Simulation summary

At the r2SCAN meta-GGA level, V(As)⁰ in triclinic Ag₂SnAsSe₄ (P1, #1) (simulation box of 32 atoms) (remark: doubtful: the cells may differ in a second way, such as a distortion that only some of them made, so their differences needn't come from the stated change) shows a DOS near EF (about ±0.4 eV) of 0.298 states/eV per atom.

According to HSE06 hybrid DFT, Hf(Ga) in wolframite-type gallium orthotantalate (Hf doping level: 12.5%) has a calculated largest Eg near the Fermi energy of 4.960 eV and a calculated highest occupied to lowest unoccupied eigenvalue gap of 0.000 eV. As measured, undoped GaTaO4 (P2/c) has a band gap of 4.61 eV (powder, diffuse reflectance).

At the PET-MAD-S 1.6 (machine-learned potential) level, Ge(Ga) in tetragonal Ti₂MoGa₂ (P4/mbm, #127) (1 in every 12 substituted) shows a substitutional energy of -0.71 eV.

At the WC level, monoclinic CaCdZnNAs (P2₁/m, #11) (remark: doubtful: it includes the strain energy of another functional's geometry) shows a Ca₂ZnNAs–Cd₂ZnNAs mixing energy (P21/m endmembers as reference) of -84.04 meV/atom.

According to r2SCAN meta-GGA, the (001) face of orthorhombic Ti₅MoMn₆ (Immm, #71) (18.7 Å thick film) (remark: doubtful) has an E_vac − EF of 4.47 eV.

At the r2SCAN meta-GGA level, the (010) face of monoclinic PbCd₂Se₃ (C2/c, #15) (6.2 Å thick film) shows a surface energy γ of 0.54 J/m².

According to PET-OMAD-S (machine-learned potential), tetragonal Zn₂SiSe₄ (I4̄2d, #122) has an E_f of -0.45 eV atom⁻¹.

According to GGA-PBEsol, tetragonal Ti₅CuNi₂ (I4/mmm, #139) has a bulk modulus B0 of 148 GPa.

According to r²SCAN+SOC, a neutral Hf vacancy (11-fold site) in Hf6BGe2 (P31m) (27-atom cell) has a DOS near EF (about ±0.4 eV) of 0.676 states/eV per atom.

According to WC, a thin film exposing the (001) face of HfGe (≈10 Å thick, Ge → Pb substitution at the outermost Ge sites) has a DOS near EF (about ±0.2 eV) of 0.621 states/eV per atom.

According to GGA-PBEsol, Ni(Sb)⁰ in trigonal Ba₃NiSb₂O₉ (P3̄m1, #164) (simulation box of 30 atoms) (remark: doubtful: the moment doesn't fit the electron count, so bands are partly filled on this k-mesh) has a DOS near EF (about ±0.4 eV) of 0.493 states/eV per atom, a spin polarisation of the electronic states near the Fermi level of -50.12 %, a total magnetic moment per cell of 4.886 μB and a highest spin magnetic moment among all atomic sites of 1.650 μB.

According to PET-MAD-S 1.6 (machine-learned potential), Al(Ge) in hexagonal PdPtGe (P6₃mc, #186) (1 in every 12 substituted) has a substitutional energy of -1.06 eV.

According to GGA-PBEsol, orthorhombic ordered AlP₀.₆Sb₀.₄ (Imm2, #44) (remark: without LO-TO splitting) has a highest Γ-point phonon frequency of 425 cm^-1.

At the HSE06 hybrid DFT level, the (010) face of monoclinic Tl₂Cu₂ZrS₄ (C2/m, #12) (3.7 Å thick film) shows a calculated E_gap of 1.75 eV.

According to HSE06 hybrid DFT, the (11-20) surface of Mg2HgZn2Se5 (R3m) (4.1 Å film) has an average nearest-neighbor distance of 2.415 Å, a film thickness (nucleus to nucleus) of 2.759 Å and a minimum interatomic distance of 2.352 Å.

At the TM level, the (010) surface of Ni5Al (Pmmn) (11.1 Å film) (remark: doubtful: it includes the strain energy of another functional's geometry) shows a surface energy γ of 3.02 J/m².

According to mBEEF, the (010) face of monoclinic AcCN₂F (P2₁/m, #11) (6.2 Å thick film) has an electron affinity χ of 1.30 eV.

At the SevenNet-l3i5 (machine-learned potential) level, W(Hf) (3-fold site) in rhombohedral Hf₈CN₄ (R3̄m, #166) (1 in every 32 substituted) shows a substitutional energy of 2.43 eV.

At the GGA-PBEsol level, the (110) surface of VWMoRu (F-43m) (6.5 Å film) shows an E_vac − EF of 4.81 eV.

According to DFT-LDA, the (112̄0) face of trigonal MgZn₂O₃ (P3̄m1, #164) (9.0 Å thick film) (remark: doubtful: it includes the strain energy of another functional's geometry) has a surface energy γ of 1.99 J/m².

According to DFT-LDA, V(Sn)⁰ in tetragonal Zr₂InSn (P4/mmm, #123) (32 atoms per supercell, pure elements as reference) (remark: doubtful: it includes the strain energy of another functional's geometry) has a defect formation enthalpy ΔHf of 2.94 eV.

According to HSE06 hybrid DFT, Cu(Au) (site 2 of 2) in orthorhombic Sr₅Au₂Ag (Fmmm, #69) (1 in every 8 substituted) has a DOS near EF (about ±0.4 eV) of 0.534 states/eV per atom.

According to GGA-PBEsol, the (101̄0) face of hexagonal Zr₃PtNi₂Zn₃ (P6̄2m, #189) (6.0 Å thick film) has a DOS near EF (about ±0.2 eV) of 1.087 states/eV per atom.

According to MACE-MPA-0 (machine-learned potential), Al(Zn) in chalcopyrite zinc silicon nitride (1 in every 8 substituted) has a substitutional energy of -1.40 eV.